Simulation summary

Task: estimate the r2SCAN result for Mg3AsP (P3m1, No. 156).
Answer: V/N 20 Å³ per atom

Q: What does r2SCAN give for CoNiB2 (P21/m, No. 11)?
A: The V/N is 8 Å³ per atom.

Task: estimate the r2SCAN result for BaPaTaO6 (P312, No. 149).
Answer: V/N 17 Å³ per atom

Task: estimate the r2SCAN result for PdPbBi (F-43m).
Answer: V/N 26 Å³ per atom

Task: estimate the r2SCAN result for Ba3CrNb32O56 (Pm, No. 6).
Answer: V/N 13 Å³ per atom

Q: What does r2SCAN give for NaLiB12C2 (Imma, No. 74)?
A: The V/N is 7 Å³ per atom.

Task: estimate the r2SCAN result for Mg12Hf11CrB47C (Cm, No. 8).
Answer: V/N 10 Å³ per atom

Q: What does r²SCAN+rVV10 give for NaLi2Al3Sb2Te2Br2 (Pmc21, No. 26)?
A: The V/N is 29 Å³ per atom.

Q: What does r2SCAN give for Ba12Al14O33 (P1)?
A: The V/N is 17 Å³ per atom.

Q: What does r2SCAN give for Ni6GaGe2Sb (P3m1)?
A: The V/N is 13 Å³ per atom.

Task: estimate the HSEsol result for SiAs2O5 (P21).
Answer: V/N 15 Å³ per atom

Task: estimate the r2SCAN result for HoPaO4 (P42/mmc, No. 131).
Answer: V/N 13 Å³ per atom

Q: What does r²SCAN+rVV10 give for AgZn2AlTe4 (I-42m, No. 121)?
A: The V/N is 29 Å³ per atom.

Q: What does r2SCAN give for Pd4Pb (R-3m, No. 166)?
A: The V/N is 16 Å³ per atom.

Task: estimate the r2SCAN result for Pt10As3Te17 (Cm, No. 8).
Answer: V/N 25 Å³ per atom

Task: estimate the r²SCAN+rVV10 result for K2PdP2 (Cmcm, No. 63).
Answer: V/N 26 Å³ per atom
In the lab, it shows a volume of 26.05 Å³/atom (diffraction).

Task: estimate the PBEsol result for CsTaW3O12 (P213).
Answer: V/N 16 Å³ per atom

Q: What does r2SCAN give for MgZn5O6 (C2/m, No. 12)?
A: The V/N is 10 Å³ per atom.

Task: estimate the r2SCAN result for BaLaPd2 (Pbcm).
Answer: V/N 28 Å³ per atom

Task: estimate the r2SCAN result for YMnFeO4 (P4122, No. 91).
Answer: V/N 12 Å³ per atom

Task: estimate the r2SCAN result for Ho8Al4Ge8H (P4, No. 75) (spin polarisation off).
Answer: V/N 20 Å³ per atom

Q: What does r2SCAN give for NaSr2LuHfO6 (Cc, No. 9)?
A: The V/N is 15 Å³ per atom.

Task: estimate the r²SCAN+rVV10 result for Nb3Ir4Al2Sb3 (P-43m, No. 215).
Answer: V/N 19 Å³ per atom

Q: What does r2SCAN give for Ag10AuTc(PO4)4 (I-4, No. 82)?
A: The V/N is 15 Å³ per atom.

Task: estimate the r²SCAN+rVV10 result for K2CdGeSe4 (I-42m, No. 121).
Answer: V/N 27 Å³ per atom

Q: What does r2SCAN give for BaSc7As4S4 (Pmmm)?
A: The V/N is 21 Å³ per atom.

Task: estimate the r2SCAN result for Ho5Ir4Si10 (P4/mbm).
Answer: V/N 18 Å³ per atom

Q: What does r²SCAN+rVV10 give for SrLa5W2O12Cl5 (P-1)?
A: The V/N is 17 Å³ per atom.

Q: What does r²SCAN+rVV10 give for TlSmS2 (R-3m, No. 166)?
A: The V/N is 27 Å³ per atom.

Q: What does r2SCAN give for GaSn3I5Cl4 (P-3, No. 147)?
A: The V/N is 39 Å³ per atom.

Task: estimate the PBEsol result for NiRhAl2 (Fm-3m, No. 225).
Answer: V/N 13 Å³ per atom

Task: estimate the r²SCAN+rVV10 result for CsRbAl2Te4 (C2/c, No. 15).
Answer: V/N 38 Å³ per atom